DFT results

[r2SCAN meta-GGA] YPd5Al4 in #123, -1.5% [100] uniaxial strain (remark: doubtful: the k-mesh, or the interpolation on it, may be too coarse): strain-induced change in total energy = 1.433 meV per atom, applied uniaxial stress (σ > 0 for tension) = -1.989 GPa
[DFT-LDA] NbRe3S2Se6 in #187: calculated electronic band gap = 0.0 eV
[r2SCAN meta-GGA] Fe4CoNi15 in #123, ε = -3% along [110], all other strain components zero: total magnetic moment per atom = 1.3 μB per atom
[GGA-PBEsol] ZrPdCuIn in #216 (remark: without LO-TO splitting): highest optical phonon frequency at Γ = 181 cm⁻¹
[MS2] GeAt2 in #186: hole effective mass mh* harmonically averaged over directions = 1.132 m₀
[r2SCAN meta-GGA] Pd7Cd in #225, +2.4% (110) biaxial strain, out-of-plane dimension fixed: electronic DOS in a window of about ±0.2 eV centered on the Fermi energy = 1.419 states/eV per atom, strain-induced change in total energy = 19.18 meV per atom, direction-averaged in-plane stress σip (positive for tension) = 7.753 GPa
[PET-MAD-S 1.6 (machine-learned potential)] AuCuIn2Pb4 in #156: volume = 27 Å3/atom
[r2SCAN meta-GGA] CeIrGa3 in I4mm (remark: doubtful: it includes the strain energy of another functional's geometry): ΔHf = -0.7 eV/atom
[MS-B86bl] Mn2NiIn3 in #123: electronic DOS in a window of about ±0.2 eV centered on the Fermi energy = 0.567 states/eV per atom, electron spin polarization in an energy window around EF = -35.46 %, largest local magnetic moment (spin contribution) = 3.398 μ_B
[PET-OMAD-S (machine-learned potential)] ordered Cs0.5K2.5P in #156: elastic stiffness constant C44 = 5.97 GPa, ν_VRH = 0.297, polycrystalline P-wave velocity = 3.178 km s⁻¹, shear sound speed (polycrystalline) = 1.707 km s⁻¹, elastic Debye temperature θD = 172.3 K
[r2SCAN meta-GGA] Ga2Al3BAs6 in Cm, +2.4% biaxial strain in the (010) plane: hole effective mass mh* harmonically averaged over directions = 0.180 m₀, strain-induced change in total energy = 13.59 meV per atom, direction-averaged in-plane stress σip (positive for tension) = 4.125 GPa
[DFT-LDA] CrS in #194, (0001) in-plane biaxial strain of +1.2%: electronic DOS in a window of about ±0.2 eV centered on the Fermi energy = 1.170 states/eV per atom, mean Fermi speed = 1.898 10⁵ m/s, largest local magnetic moment (spin contribution) = 1.566 μ_B, MCA energy (positive for easy-axis anisotropy) = 0.012 meV per atom, volumetric magnetocrystalline anisotropy Kmc (positive for easy axis, negative for easy plane) = 0.153 MJ/m³, orbital moment of the most magnetic element = -0.036 μ_B; vs measured: unstrained CrS (C2/c): ordered moment 3.4 μB (for Cr, 77 K)
[rMS-RPBEl] NaAu3GeTe4 in #215: calculated electronic band gap = 0.0 eV
[GGA-PBEsol] Ba4Fe in #221 (remark: without LO-TO splitting): highest optical phonon frequency at Γ = 103 cm⁻¹
[r²SCANh] Hg3ZnSTe3 in #160, [11-20], [0001] shear strain component = +1.8%: calculated direct gap Eg,dir = 0.540 eV
[HSE06 hybrid DFT] LaSi2 in #141, with the lattice vectors of YSi2: calculated electronic band gap = 0.0 eV; vs measured: unstrained LaSi2 (I41/amd): band gap 0 eV (a metal, no gap)